First-principles data

Calculations on a film, in (001) orientation, of CoNi (~8 Å thick ({10-11} of the parent hexagonal lattice), outermost Co replaced by Mn) with vdW-DF yield a total magnetic moment per atom of 1.6 μB per atom.
With r2SCAN meta-GGA, we obtain for the (010) surface of NbCo2B2 (Cmc21) (4.7 Å film) a surface energy per unit area of 3.3 J m-2.
Calculations on Mn3Al3Si2Ge (Fmm2) with TM (remark: doubtful: the cell isn't fully relaxed) yield a CBM effective mass of 1.02 m_e.
Calculations on Ga on the Ni site in Na2NiFeF7 weberite (1 out of 4) with r2SCAN meta-GGA (remark: not the ground state) yield a net spin magnetic moment per cell of 25 μ_B and a largest single-site spin moment (m_max) of 4.048 μ_B.
With DFT (PBEsol), we obtain for the neutral Cu vacancy (next to 1 Co and 5 Cu) in TaNbCo2Cu2 (Cm, No. 8) (36-atom host supercell, chemical potentials taken from the elemental phases) a defect formation enthalpy ΔHf of 1.5 eV.
With HSE06 hybrid DFT, we obtain for RhAsS(001) surface (P2_13, No. 198) (14.4-Å-thick slab) an E_vac − E_VBM of 5.4 eV.
Calculations on AlSnS2(100) surface (I4/mcm, No. 140) (3.9-Å-thick slab) with r2SCAN+SOC yield a vacuum work function of 5.1 eV.
Calculations on a film, in (10-10) orientation, of LaPtPdIn (approximately 8 Å thick, with Y on the outermost La sites) with DFT (PBEsol) yield a density of states N(E) averaged over approximately EF ± 0.2 eV of 0.594 states/eV per atom.
Calculations on a (11-20) film of Co3Cu (about 7 Å thick ({110} on the underlying cubic axes), with Pd for the outermost Cu) with DFT (PBEsol) yield a density of states N(E) averaged over approximately EF ± 0.2 eV of 1.032 states/eV per atom, a DOS spin polarization near EF of -73.77 % and a largest single-site spin moment (m_max) of 1.891 μ_B.
Calculations on the (010) surface of LaCo2Ga5 (Immm) (10.2 Å film) with HSE06 hybrid DFT yield a vacuum work function of 3.9 eV.
Calculations on CaNiSi2(11-20) surface (P6_3/mmc, No. 194) (3.8-Å-thick slab) with HISS (remark: doubtful: it includes the strain energy of another functional's geometry) yield a surface energy per unit area of 1.2 J m-2.
Calculations on Se on the Te site (next to 1 Cu and 2 Pd) in PdCuTe4 (P2/m, No. 10) (1 out of 32) with HSE06 hybrid DFT yield an energy of substitution of 0.1 eV.
With DFT (PBEsol), we obtain for Nb on the U site in Na4UO5 (I4/m, No. 87) (1 out of 4) an energy of substitution of 4.4 eV.
Calculations on MoAs2 (C2/m, No. 12) with r2SCAN meta-GGA yield an a-axis length of 9.071 angstrom, a lattice constant b of 3.325 angstrom, a c-axis length of 7.741 angstrom, a density of 8.023 g/cm^3, a mean nearest-neighbour (NN) spacing of 2.544 angstrom and a conventional-cell β of 119.4 degrees. In experiments on it, a = 9.062, b = 3.296, c = 7.715 Å (monoclinic OsGe2-type, C12/m1 setting, powder XRD, on the paper's own axes).
With MACE-MPA-0 (machine-learned potential), we obtain for a neutral Ga-on-Zr antisite in Zr2Pt2GaAl (P-6m2) (36-atom cell, from the pure elements) a defect formation enthalpy ΔHf of 1.4 eV.
With HSE06 hybrid DFT, we obtain for the neutral Ir vacancy in MgIr2O6 (P4_2/mnm, No. 136) (36-atom host supercell, chemical potentials taken from the elemental phases) (remark: doubtful: it includes the strain energy of another functional's geometry) a defect formation enthalpy ΔHf of 6.8 eV.
Calculations on the neutral Si vacancy (site 1 of 4) in Sn4Si4C5Ge3 (P1, No. 1) (32 atoms per supercell) with DFT (PBEsol) yield a density of states N(E) averaged over approximately EF ± 0.4 eV of 0.164 states/eV per atom.
Calculations on a (001) film of Y3Cu2Zn4 (about 8 Å thick (on the ordered crystal's own axes), with La for the outermost Y) with DFT (PBEsol) yield a density of states N(E) averaged over approximately EF ± 0.2 eV of 1.033 states/eV per atom.
Calculations on Ga on the Zn site in Ca2MgZnBi4 (C2, No. 5) (1 out of 4) with BLYP (remark: doubtful: it includes the strain energy of another functional's geometry) yield an energy of substitution of 0.5 eV.
Calculations on Rh on the Mg site in chalcopyrite MgSiP2 (1 out of 16) with DD-r2SCANH (remark: doubtful) yield a calculated largest gap near EF of 0.956 eV and a calculated ε(lowest unoccupied) − ε(highest occupied) of 0.956 eV. As measured, undoped MgSiP2 (I-42d) has a band gap of 2.2 eV.
Calculations on the (001) surface of NiCu6 (C2/m) (7.5 Å film) with MEAM (force field) yield a surface energy per unit area of 1.4 J m-2.
With r2SCAN meta-GGA, we obtain for Rh3Al (Pmmn, No. 59) an a-axis length of 4.378 angstrom, a lattice constant b of 5.438 angstrom, a c-axis length of 4.611 angstrom, a density of 10.16 g/cm^3, a mean nearest-neighbour (NN) spacing of 2.660 angstrom and a mean nearest-neighbour (NN) distance of aluminum for a coordination number of 12 of 2.686 angstrom. As measured, Rh3Al (phase not stated) has a density of 10.089 g/cm³ (X-ray).
With vdW-DF-cx, we obtain for a film, in (110) orientation, of Y2NiZn (approximately 10 Å thick, with Sc on the outermost Y sites) a vacuum work function of 2.9 eV.
With DFT (PBEsol), we obtain for a film, in (10-10) orientation, of Y3NiIn5 (~13 Å thick, indexed on the ordered crystal's axes) a vacuum work function of 3.7 eV.